Computed values

compound, symmetry, case, experiment, method, cell volume per atom [Å³/atom]
GeSi4, R-3m, +1.5% uniaxial strain along [1-100], -, optB88-vdW, 21.2
3R-CuInO2, -, +0.8% biaxial strain in the (10-10) plane, unstrained CuInO2 (R-3m): volume 13.60 Å³/atom (diffraction), PBE, 14.4
LiNaNb2O6, R3, -, -, optB88-vdW, 11.7
Al2IrRh, P4/mmm, -, -, LDA, 13.0
tetragonal BaC2, I4/mmm, -, -, PET-MAD-S 1.6 (machine-learned potential), 23.2
N2NbTi, P4/mmm, -, -, PBEsol, 10.0
In3AlN2Sb2, Pmm2, -, -, PET-OMAD-S (machine-learned potential), 21.9
cubic O3PbZr, Pm-3m, at 8 GPa, "O3PbZr (Pbam) at ambient pressure: volume 14.25 Å³/atom (300 K, diffraction)", SCAN, 13.7
CrN2Nb, P4/mmm, +0.8% uniaxial strain along [001], -, PBEsol, 9.7
CIn4N3, Pm-3m, -, -, TPSS, 13.1
AgCoCu, Imm2, at 9 GPa, -, EAM (force field), 12.9
AsGa3In2P4, Imm2, -0.8% biaxial strain in the (010) plane, -, PET-OMat-S+D3(BJ) (machine-learned potential), 22.6